DSH gives HfSn4S6Se4 (P3m1) (-0.75% isotropic strain within the (0001) plane) a theoretical minimum direct energy gap of 1.995 eV. PBEsol0 gives LiSeO3F (C2/m) (constrained to the LiSO3F lattice) a theoretical minimum direct energy gap of 6.610 eV. HISS gives Hg3S2Te (Imm2) a theoretical minimum direct energy gap of 0.233 eV. SCAN0 gives Ga3AlAsSb3 (Pmm2) (+2.4% biaxial strain in the (100) plane, other dimensions held) a theoretical minimum direct energy gap of 1.164 eV. HSE12s gives ZnSe (+0.5% axial strain in the [110] direction) a theoretical minimum direct energy gap of 2.604 eV. Measurements on unstrained ZnSe (zincblende, F-43m) find a band gap of 2.67 eV. r2SCAN+rVV10 predicts that tungstenite (WS2) (P63/mmc) (-3% axial strain in the [1-100] direction) has a theoretical minimum direct energy gap of 2.040 eV. When unstrained WS2 (P63/mmc) is measured, the smallest direct gap is 1.98 eV (300 K, A exciton transition energy, exciton binding not added). B3PW91 gives Bi2TlO4F (C2/m) a theoretical minimum direct energy gap of 3.089 eV. MN12-SX gives SrMg2Bi2 (I4/mmm) (+2% biaxial (001) strain at constant perpendicular cell length) a theoretical minimum direct energy gap of 0.737 eV. LC-ωPBE+SOC predicts that n = 3 Ruddlesden–Popper Sr4Ti3O10 (+1% biaxial (001) strain at constant perpendicular cell length) has a theoretical minimum direct energy gap of 8.805 eV. mBJ gives CdHg2ZnS4 (P3m1) (constrained to the MgHg2ZnS4 lattice) a theoretical minimum direct energy gap of 1.431 eV. HSE06 gives Mg2Zn4SeTe5 (P3m1) a theoretical minimum direct energy gap of 1.712 eV. PBE0 predicts that cubic perovskite YAlO3 has a theoretical minimum direct energy gap of 5.818 eV. r2SCAN+D3(BJ) gives BaAg2SnS4 (I222) (-2.4% axial strain in the [010] direction) a theoretical minimum direct energy gap of 1.468 eV. revM06 gives Ga3AlPAs3 (Pmm2) a theoretical minimum direct energy gap of 3.321 eV. LDA predicts that ScIn2N3 (P-3m1) (-0.5% isotropic strain within the (0001) plane) has a theoretical minimum direct energy gap of 1.116 eV. optB88-vdW gives SrCaCdAsSb (Cmc21) (-2% axial strain in the [100] direction) a theoretical minimum direct energy gap of 0.483 eV. DD-r2SCANH gives CaSnO2 (Pmmn) a theoretical minimum direct energy gap of 1.468 eV. HSE12 gives Mg2Cd3Te5 (I-4m2) a theoretical minimum direct energy gap of 2.421 eV. As measured, Cd0.6Mg0.4Te (alloy, F-43m) has a band gap of 2.35 eV (film, 5 K). HSE06 gives CdZn3S4 (R3m) (at 3 GPa) a theoretical minimum direct energy gap of 2.795 eV. As measured, Cd0.25Zn0.75S (alloy, P63mc) has a band gap of 3.2 eV (film, optical absorption). HSE06 predicts that LiBSe2 (I-42d) (at 3 GPa) has a theoretical minimum direct energy gap of 2.613 eV. PBE0 predicts that AlN (Fm-3m) has a theoretical minimum direct energy gap of 8.027 eV. In experiments on AlN (F-43m), the smallest direct gap is 5.93 eV (film, spectroscopic ellipsometry). M08-HX gives In4PAs2Sb (R3m) a theoretical minimum direct energy gap of 2.061 eV. AM05 gives ilmenite-type LiNbO3 a theoretical minimum direct energy gap of 3.896 eV. Experimentally, LiNbO3 (R3c) has a smallest direct gap of 3.9 eV (single crystal, 298 K, direct transition). HSE06+D3(BJ) gives InGaSe2 (R3m) a theoretical minimum direct energy gap of 1.319 eV, a hole effective mass (harmonic mean over directions) of 0.272 m_e, a shear modulus (VRH average) of 20.70 GPa, a Young's modulus (Voigt–Reuss–Hill average) of 51.79 GPa, an elastic constant C11 of 89.29 GPa and an elastic constant C12 of 26.23 GPa.